Computed values

formula  symmetry  case  method  remark  result  measured
ordered Sc0.8Al0.2N  Immm  (010) facet, thickness t = 6.6 Å  HSEsol  -  calculated Eg 1.49 eV  -
GeSiO4  P-421m  (100) surface, 6.5 Å film  DFT (PBEsol)  -  γ_surf 1.16 J/m^2  -
yttrium scandium indium nitride YSc4In2N7  Cm  -  SevenNet-0 (machine-learned potential)  -  volume per atom 12.4 Å³/atom  -
ordered Hf0.75Ti0.25S2  P-3m1  sheet, 1L  PBE+D3(BJ)  -  calculated direct gap Eg,dir 0.680 eV  -
vanadium nitride V2N3  P-3m1  -  DFT (PBE)  -  mean density of states in a window of roughly ±0.4 eV centred on EF 0.461 states/eV per atom  -
Li-Mg-Mn-Pd compound Li2MgMnPd4  R-3m  -  RPBE  -  mean density of states in a window of roughly ±0.4 eV centred on EF 0.260 states/eV per atom; spin polarization P close to the Fermi level -5.74 %; largest local spin magnetic moment μ_spin 3.786 Bohr magnetons  -
cesium silver bismuth fluoride Cs2AgBiF6  Fm-3m  Pb-for-Ag substitution, 1 out of 4  LAK  doubtful  net spin magnetisation per cell 0.499 Bohr magnetons; largest local spin magnetic moment μ_spin 0.078 Bohr magnetons  -
niobium tungsten molybdenum selenide NbWMo2Se8  Pmm2  neutral Mo vacancy (site 1 of 2), supercell of 24 atoms  r²SCAN+D3(BJ)  -  mean density of states in a window of roughly ±0.4 eV centred on EF 0.553 states/eV per atom  -
w-BN  P63mc  (10-10) surface, 11.0 Å film  hybrid DFT (HSE06)  -  CBM depth below vacuum 2.03 eV  BN (cubic, F-43m): electron affinity = -0.3 eV
SrCa3Zn2N4  Amm2  -  MACE-MPA-0 (machine-learned potential)  -  modulus of rigidity (Hill average) 40.75 GPa; E_Hill 104.2 GPa; Γ-point frequency of the computational cell's topmost phonon branch 674.7 cm-1; mixing enthalpy with respect to I4/mmm Ca2ZnN2 and I4/mmm Sr2ZnN2 25.31 meV per atom; Hill-averaged Poisson ratio 0.279; longitudinal sound velocity vl (polycrystalline) 5.887 km/s  -
Pt-Ni-Al compound PtNi4Al5  P4/mmm  (110) facet, thickness t = 6.1 Å  DFT (r2SCAN)  -  mean density of states in a window of roughly ±0.2 eV centred on EF 0.460 states/eV per atom  -
SnGe  R-3m  Ga substituting for Sn, 1 in 14  DFT (PBEsol)  -  mean density of states in a window of roughly ±0.4 eV centred on EF 0.152 states/eV per atom  -
NiBi2TiS6  R3  -  DFT (PBEsol)  not the ground state  largest local spin magnetic moment μ_spin 1.096 Bohr magnetons  -
MnCdPI  P3m1  -  DFT (PBE)  -  magnetization M 0.99 Bohr magnetons per atom  -
Al2O3  R3m  Ge substituting for Al (5-fold site), 1 in 14  DFT (PBE)  -  unit-cell parameter a 3.064 Å; cell parameter along the c axis 17.61 Å; average distance from the dopant site to its 5 nearest neighbors 1.952 Å; relative change in mean atomic volume 2.571 %  -
Li-Ga compound LiGa3  Pm-3m  (111) facet, thickness t = 7.0 Å  DFT (PBE)  -  calculated Eg 0.00 eV  -
wurtzite HgTe  -  (10-10) facet, thickness t = 12.0 Å  PBEsol+D3  -  CBM depth below vacuum 4.06 eV  HgTe (F-43m): electron affinity = 5.5 eV
iron arsenide Fe2As  P4/nmm  -  DFT (PBEsol)  -  volume per atom 12.3 Å³/atom  volume = 13.10 Å³/atom (diffraction)
β-quartz GeO2  P6222  -  DFT (r2SCAN)  doubtful  orientationally averaged effective hole mass (harmonic average) 3.521 m0  -
GeSi2  Imm2  (010) facet, slab thickness 17.7 Å, H-passivated  DFT (PBE)  -  ionization potential 4.53 eV  -
yttrium tantalum niobium oxide Y2TaNbO8  P1  -  MACE-MPA-0 (machine-learned potential)  -  transverse sound velocity vt of the polycrystalline aggregate 3.309 km/s; ΘD (elastic) 474.8 K  -
fcc Au  -  (110) facet, thickness t = 22.9 Å  DFT (LDA)  -  calculated Eg 0.00 eV  bulk Au (Fm-3m): band gap = 0 eV (a metal, no gap)
In2PBr  Pmn21  -  PET-OMAD-S (machine-learned potential)  without LO-TO splitting  ω_max(Γ) 316 cm-1  -
fluorite-type PtAl2  -  neutral Pt vacancy, 48-atom cell, Al-rich growth conditions  DFT (PBEsol)  -  formation energy 0.92 eV  -